crystal & space group & theory & volume [Å³/atom] & lab value \\
\hline
HfZn$_2$Al & P4/mmm & r2SCAN & 16.1 & - \\
CoIrSi & Pnma & r2SCAN & 12.2 & - \\
HfAsS & P4/nmm & r2SCAN & 18.0 & - \\
Li3Cu2AlSi2S8 & P21 & HSE06 & 19.1 & - \\
Cu$_4$Al & P2$_1$3 & r2SCAN & 12.2 & - \\
Tl$_2$ReTc$_3$O$_{16}$ & P1 & r2SCAN+rVV10 & 15.5 & - \\
KO$_2$ & Immm & r2SCAN & 16.8 & KO2 (I4/mmm): volume 18.16 Å³/atom (diffraction) \\
NbCoSi$_2$ & Pbam & r2SCAN & 13.0 & - \\